PBE+D3(BJ) predicts that TaReSe4 (#187) (external pressure of 1.5 GPa) has a N(E) within ~0.2 eV of E_F of 0.784 states/eV per atom.

DFT (PBEsol) gives CaGeP2 (P3m1) a ρ of 2.826 g/cc, an average nearest-neighbor distance of 2.388 angstrom, a unit-cell parameter a of 3.993 angstrom, a lattice parameter c of 7.432 angstrom and an average of the 4 shortest interatomic distances from the Ca site of 2.725 angstrom.

r2SCAN+D3(BJ)-ATM gives Cu2S (#96) an average volume per atom of 14 Å³ per atom. Experiment gives it a volume of 15.02 Å³/atom (diffraction).

DFT (PBE) predicts that rutile TaO2 (+2.25% [001]/[100] shear strain) has a N(E) within ~0.2 eV of E_F of 0.404 states/eV per atom, an E_strained − E_unstrained of 2.007 meV atom⁻¹ and a shear stress of 2.401 GPa.

DFT (r2SCAN) gives Ruddlesden-Popper Sr2TiO4 (-1% [100] uniaxial strain) a lattice parameter c of 12.65 angstrom, a ρ of 5.012 g/cc, an average nearest-neighbor distance of 2.110 angstrom, a shortest bond length from O to its first coordination sphere of 1.928 angstrom, a distance from O to its farthest first-shell neighbor of 1.996 angstrom and a ⟨ε_⊥⟩ of 0.231 %. When unstrained Sr2TiO4 (I4/mmm) is measured, the density is 4.7 g/cm³. When unstrained Sr2TiO4 (K2NiF4 type, I4/mmm) is measured, a = 3.886, c = 12.597 Å.

DFT (PBEsol) gives In2RuFeO6 (#146) (using the Bi2RuFeO6 cell parameters) (remark: doubtful: the average over energy may be far from the value at the Fermi level itself, and can even change the other way) a N(E) within ~0.2 eV of E_F of 0.654 states/eV per atom and an electron spin polarization in an energy window around E_F of 13.48 %.

DFT (PBEsol) gives BaFe2TiO6 (#123) (remark: doubtful) an average volume per atom of 10 Å³ per atom.

DFT (PBEsol) predicts that WV2MoO10 (#81) (-1% [100] uniaxial strain) has an average volume per atom of 13 Å³ per atom.

DFT (LDA) predicts that an ultrathin sheet of In3GaTe4 (using the In3GaSe4 cell parameters) (remark: doubtful) has a conduction band minimum below the vacuum level of 3.9 eV.

DFT (r2SCAN) gives bcc Ti an average volume per atom of 17 Å³ per atom. In the lab, it shows a volume of 17.68 Å³/atom (298 K, diffraction).

optB88-vdW gives Sn4Ge7Si (P3m1) (-0.8% biaxial strain in the (0001) plane) a N(E) within ~0.4 eV of E_F of 0.140 states/eV per atom.

DFT (PBE) gives Co8Ni4As4P (#87) a ΔH_f of -0.2 eV atom⁻¹.

HSE06@PBE gives In2Ga4P5As (#8) (-3.6% [100] uniaxial strain, lateral dimensions fixed) a calculated energy band gap of 1.5 eV.

DFT (r2SCAN) predicts that α-MnS (Fm-3m) (remark: not the ground state) has a N(E) within ~0.2 eV of E_F of 0.106 states/eV per atom, an electron spin polarization in an energy window around E_F of 26.50 % and a maximum local spin moment of 4.457 Bohr magnetons. As measured, MnS (Fm-3m) has an ordered moment of 5 μB (α, for Mn, 4.2 K).

DFT (PBEsol) gives β-TaNO (#14) a calculated energy band gap of 1.8 eV. As measured, TaNO (P21/c) has a band gap of 2.4 eV (powder, metal-loaded photocatalyst).

DFT (r2SCAN) predicts that rock-salt LiCl (#225) ((001) in-plane biaxial strain of +2%, no out-of-plane cell relaxation) has an E_strained − E_unstrained of 2.757 meV atom⁻¹ and a mean biaxial stress (tension positive) of 1.556 GPa.

PET-OMat-S (machine-learned potential) gives MgZnO2 (P3m1) (+1% biaxial strain in the (0001) plane, other dimensions held) an E_strained − E_unstrained of 2.198 meV atom⁻¹ and a mean biaxial stress (tension positive) of 2.791 GPa.

DFT (PBE) gives La3ScO6 (R3) (remark: doubtful: it includes the strain energy of another functional's geometry) a ΔH_f of -3.3 eV atom⁻¹.

HSE06@PBE gives Rb2Se3 (#36) (-0.75% [010] uniaxial strain) a calculated energy band gap of 1.3 eV.

DFT (PBEsol) predicts that Pb2ScNbO6 (#38) has an average volume per atom of 14 Å³ per atom.

DFT (PBEsol) gives NiPt (#221) a N(E) within ~0.2 eV of E_F of 1.667 states/eV per atom.

DFT (LDA) gives Pb2ZnSe3 (#164) a bulk modulus B_0 of 67 GPa.

hybrid DFT (HSE06) predicts that an ultrathin sheet of ZrSe2 has a conduction band minimum below the vacuum level of 4.9 eV.

LAK predicts that PbSb2O6-type SrSb2O6 (#162) (-3.6% (0001) biaxial strain) has an average volume per atom of 14 Å³ per atom. In the lab, unstrained SrSb2O6 (P-31m) shows a volume of 14.35 Å³/atom (294 K, diffraction).